| Crystal | Space group | measured | Theory | Volume [Å³/atom] |
|---|---|---|---|---|
| SnCdTl₂Te₄ | I-42m | volume 32.02 Å³/atom (175 K, diffraction) | r²SCAN+rVV10 | 32.7 |
| NiCoSi₄ | R-3m | - | r²SCAN | 12.6 |
| AgSr₃Li₃ | Imm2 | - | r²SCAN | 34.6 |
| trirutile Ta₂NiO₆ | - | volume 11.33 Å³/atom (diffraction) | r²SCAN | 11.3 |
| FeCu₃Na₄O₈ | R-3m | - | r²SCANh | 10.0 |
| CaGa2 | P63/mmc | - | optB86b-vdW | 20.9 |
| Al₄CuCe | Cmcm | - | r²SCAN | 18.2 |
| Pb₂Au₂Pd | C2/c | - | r²SCAN | 21.5 |